Formula, Symmetry, Case, lab value, Functional, Result
Sn2O3, R-3, -, -, "r2SCAN, averaged at 300 K, over all directions", avg. m_h* 0.82 m_0
Ca3BN3, "P4/mmm, No. 123", -, -, G0W0 from r2SCAN, "theoretical lowest direct energy gap at the G0W0 level including spin–orbit interaction 1.73 eV; theoretical direct QP gap minus fundamental QP gap (G_0W_0, SOC included) 0.01 eV"
YNiGa, "Pnma, No. 62", -, -, r2SCAN meta-GGA, calculated density 6.75 g cm⁻³; formation energy with respect to competing phases -28 meV atom⁻¹; cohesive energy E_c 4.53 eV per atom; total density of states (TDOS) at E_F 0.60 per eV per atom
Ag3AsSe4, "Pmn21, No. 31", -, -, DD-RSH-CAM with spin-orbit coupling, offset of the lowest direct gap above the band gap calculated with DD-RSH-CAM 0.02 eV
TaVO5, "P4/n, No. 85", -, -, HSE06 hybrid DFT, theoretical bandgap energy 3.32 eV
Ge2Te3, "P-1, No. 2", -, -, r2SCAN meta-GGA, formation energy from the elements -0.04 eV per atom
L12 Fe3Ga, -, -, -, r2SCAN meta-GGA, formation energy from the elements -0.13 eV per atom
Re5Co2, R-3m, -, -, r2SCAN meta-GGA, formation energy from the elements 0.20 eV per atom
Cu2Ga2Se3S, C2, -, -, r2SCAN meta-GGA, bulk elastic modulus 73 GPa
magnesium thioaluminate, "R-3m, No. 166", -, MgAl2S4 (Pnma): volume = 19.10 Å³/atom (diffraction), r2SCAN meta-GGA, volume per atom 21.1 Å3/atom
Sc6Co16Si7, Fm-3m, (100) surface, -, r2SCAN meta-GGA, surface formation energy 2.05 J/m²
Y12Bi3PO28, "C2/m, No. 12", (40-1)-oriented surface, -, r2SCAN meta-GGA, surface formation energy 1.03 J/m²